Simulation summary

compound & space group & case & method & remark & calculated direct gap E$_g$,dir [eV] & measured \\
\hline
γ-indium monoselenide & R3m & - & PBE+D3(BJ) & - & 0.285 & smallest direct gap 1.35 eV (rhombohedral) \\
AuBiP$_2$O$_7$ & C2 & - & PBE0@PBE & - & 5.277 & - \\
HgZnSe$_2$ & P3m1 & - & PBE0 & - & 1.511 & - \\
LaYAl2O6 & I-42m & - & DFT-PBE & - & 3.702 & - \\
MgCd$_3$Se$_4$ & Amm2 & at the lattice parameters of MgCd$_3$S$_4$ & HSE06@PBE & - & 2.083 & - \\
GaAlAsP & Pmm2 & under 3 GPa & GW (G0W0 from PBE) & - & 2.072 & - \\
bismuth selenobromide (BiSeBr) & Pnma & - & HSE06@PBE & - & 2.254 & BiSeBr (Pnma): smallest direct gap 1.54 eV (film, room-temperature photoluminescence peak) \\
Ba$_2$PCl & R-3m & [1-100] axis strained uniaxially by +1.5% & DFT-PBE & - & 0.987 & - \\
zinc sulfide (ZnS) & P4$_2$/mnm & - & HSE06@PBE & - & 3.521 & ZnS (sphalerite, F-43m): band gap 3.6 eV \\
In4B3P7 & Cm & - & PBEsol+D3(BJ) & doubtful: the gap is so narrow that the bands may be crossed or inverted & 0.073 & - \\
TiSiC$_2$ & P6$_3$mc & - & HSE03 & - & 1.572 & - \\
I4S2Sb4SeTe & Pm & +2.4% shear, axes [010] and [100] & DFT-PBEsol & - & 1.052 & - \\
PbZnO$_2$ & P4mm & +2.4% strain along [110], no Poisson relaxation & HSE06@PBE & - & 3.072 & - \\
Pb$_3$CdSe$_2$Te$_2$ & R3m & under +1.5% shear between [11-20] and [1-100] & DFT-PBEsol & - & 0.552 & - \\
MgZn$_2$O$_3$ & P6$_3$mc & - & DFT-r2SCAN & - & 1.863 & MgZn2O3 (alloy, P63mc): band gap 3.99 eV (film, optical transmission) \\
silica (SiO$_2$) & I-4m2 & (100)-plane biaxial strain: +1.5% & HSE06@PBE & - & 7.464 & unstrained SiO2 (P42/mnm): optical gap 8.75 eV (single crystal, 290 K, optical absorption threshold) \\